First-principles data

Within SG4, NbNi3Te4 in P-43m is found to have a volume of 22.1 Å³ per atom. Within HSE06, Rb3CoH6 in Fm-3m (-1.2% isotropic strain within the (111) plane) is found to have a volume of 15.4 Å³ per atom. Within SOGGA11, Np in P4/nmm (+1.2% biaxial strain in the (001) plane) is found to have a volume of 16.9 Å³ per atom. Experimentally, unstrained Np (Pnma) has a volume of 19.22 Å³/atom (diffraction). La2Co2Pb in R-3m was studied in r2SCAN, where its volume equals 30.0 Å³ per atom. Within PBEsol, Sc2RhCoGa4 in Amm2 is found to have a volume of 15.8 Å³ per atom. Within PET-OMAD-S (machine-learned potential), La2Cu2PbSn in P-6m2 is found to have a volume of 24.1 Å³ per atom. Within PBEsol, CeAu4ZnGa in I-4m2 is found to have a volume of 18.3 Å³ per atom. Fe2Co3Sn in P-3m1 was studied in MACE-MPA-0 (machine-learned potential), where its volume equals 12.7 Å³ per atom.